Calculated properties

Compound, Space group, Method, Remark, Result, lab value
half-Heusler HfPdSn, -, DFT-LDA, -, calculated band gap 0.4 eV, -
rhombohedral MnPSe3, "R-3, #148", PBE+U, in its own antiferromagnetic order, magnetic moment 0.0 μB/atom, -
YGa, Cmcm, HSE06 hybrid DFT, -, lattice constant a 4.345 Å; lattice constant b 10.859 Å; lattice constant c 4.086 Å, "a = 4.302, b = 10.86, c = 4.073 Å (diffraction, on the paper's own axes)"
CoTa2O6, P42/mnm, revPBE, -, electronic permittivity 6.48, -
211 MAX phase AlCCr2, -, OFR2, -, lattice constant a 2.837 Å; lattice constant c 12.716 Å, "a = 2.86, c = 12.8 Å"
rhombohedral Ba3O8V2, "R-3m, #166", revPBE+D3, the highest of several in any direction, LO phonon at Γ 908 cm⁻¹, -
alpha-Cs3Sb2Cl9, P321, r²SCAN0, -, calculated band gap 3.8 eV, "optical gap = 2.86 eV (single crystal, 295 K, UV-vis absorption edge)"
chalcopyrite CuGaTe2, "I-42d, #122", rVV10, -, formation energy -0.2 eV/atom, formation enthalpy = -168.2 kJ/mol